Calculated properties

According to PBE+D3(BJ), beta-titanium trichloride in P6₃/mcm, no. 193 (lattice parameters set to ZrCl₃ values) has a calculated Eg of 0.00 eV. According to DFT-PBEsol, Pd₂Ni₂SiGe₃ in Pm, no. 6 ((001) plane strained biaxially by +2%, remaining dimensions unchanged) has an average nearest-neighbor distance of 2.396 Å, a minimum first-shell distance around Pd of 2.388 Å and a maximum first-shell bond length around palladium of 2.941 Å. At the DFT-PBE level, H-phase Ti₂AlC shows an electronic DOS in a window of about ±0.2 eV centered on the Fermi energy of 0.348 states/eV per atom. According to MACE-MPA-0 (machine-learned potential), SrSn₂As₂ in R3̄m, no. 166 ((0001) plane strained biaxially by +1.6%, remaining dimensions unchanged) has a strain energy Es of 4.207 meV atom⁻¹ and a mean in-plane stress (negative in compression) of 1.430 GPa. According to rev-vdW-DF2, TaMo2ReS8 in P2/m has an electronic DOS in a window of about ±0.4 eV centered on the Fermi energy of 0.554 states/eV per atom. At the PBE+D3 level, monoclinic lanthanum borate (+1% uniaxial deformation along [001]) shows an electron effective mass m* of 2.68 m0. Measurements on HfO2 (phase not stated) find a smallest direct gap of 5.9 eV. According to GW (G₀W₀@PBE), HfO2 in P42/nmc has a calculated Eg^dir of 6.426 eV. In experiments on Ti4CrBi2 (I4/mcm), a = 10.516 Å (X-ray diffraction). According to DFT-PBE, Ti₄CrBi₂ in I4/mcm, no. 140 has a unit-cell edge length a of 10.56 Å and a length of lattice vector c of 5.099 Å. According to DFT-PBEsol, TiS in P63/mmc has a lowest zone-center optical phonon frequency (negative if imaginary) of 256.5 cm⁻¹. According to SevenNet-0 (machine-learned potential), Mg3PbF8 in Pm-3m has a formation energy from the elements of -3.00 eV per atom. As measured, K3SbS4 (Cmc21) has a = 10.712, b = 11.289, c = 7.705 Å (diffraction, on the paper's own axes). According to DFT-PBE, K3SbS4 in Cmc21 (+1% biaxial strain in the (001) plane) has a unit-cell edge length a of 11.01 Å, a b of 11.66 Å, a length of lattice vector c of 7.793 Å, a density of 2.438 g/cc, an average nearest-neighbor distance of 2.697 Å and a minimum first-shell distance around S of 2.369 Å. According to DFT-PBEsol, dimolybdenum nitride in R3̄m, no. 166 (under uniaxial strain of +1.5% in the [0001] direction, other dimensions fixed) has an average nearest-neighbor distance of 2.137 Å, a minimum first-shell distance around Mo of 2.137 Å and a maximum first-shell bond length around molybdenum of 2.137 Å. At the rVV10 level, Ti₂CSe₂ in I4/mmm, no. 139 shows a bulk modulus B0 of 52 GPa. According to SevenNet-0+D3(BJ) (machine-learned potential), Ga2TeSe in P-6m2 has a volume of 27.1 Å³ per atom. At the DFT-PBE level, a sheet of Ge shows an electronic DOS in a window of about ±0.2 eV centered on the Fermi energy of 0.185 states/eV per atom. At the DFT-HSE06 level, HfZr₂TiO₈ in Pm, no. 6 ([010], [100] shear strain component = +2.4%) shows a calculated Eg^dir of 3.965 eV.